Computed values

When luzonite-type In0.25Ga0.75N (+2% [110] uniaxial strain, lateral dimensions fixed) is calculated with r²SCAN, the theoretical bandgap is 1.2 eV. When In0.25Ga0.75N (alloy, P63mc) is measured, the band gap is 2.55 eV (film, 105 nm, 295 K, optical transmission).

When W2TiSi2C5 (R3m) (uniaxial strain ε = +2% along [0001]) is calculated with HSE06, the theoretical bandgap is 0.0 eV.

When Ag4Au2TaNbSe8 (P-4m2) is calculated with HSE06, the theoretical bandgap is 2.0 eV.

When Mg2Zn2Se3Te (C2) is calculated with vdW-DF, the theoretical bandgap is 1.7 eV.

We ran OFR2 on NaLiCdI4 (P2/m) and found that its theoretical bandgap is 2.4 eV.

When MoSi2-type AlAu2 (I4/mmm) is calculated with TPSS, the theoretical bandgap is 0.0 eV. In the lab, AlAu2 (phase not stated) shows a band gap of 0 eV (metallic, no gap).

We ran PBEsol on CaMgPd2Al2 (P-3m1) and found that its theoretical bandgap is 0.0 eV.

When NaBO2 (sodium metaborate) (Cc) is calculated with PBEsol, the theoretical bandgap is 4.2 eV.

We ran HSE06 on α-lanthanum disulfide (P21/c) and found that its theoretical bandgap is 1.3 eV.

We ran r²SCAN+rVV10 on Cu2CdGeS2Se2 (Fmm2) (-3.6% biaxial strain in the (001) plane) and found that its theoretical bandgap is 0.5 eV.

When Cr5Ru3 (P4/mmm) is calculated with PBEsol, the theoretical bandgap is 0.0 eV. Measurements on Cr5Ru3 (phase not stated) find a band gap of 0 eV (a metal, no gap).

We ran GW (G₀W₀@HSE06) on LiZn2GaO4 (I-42m) (at the lattice parameters of LiZn2AlO4) and found that its theoretical bandgap is 4.5 eV.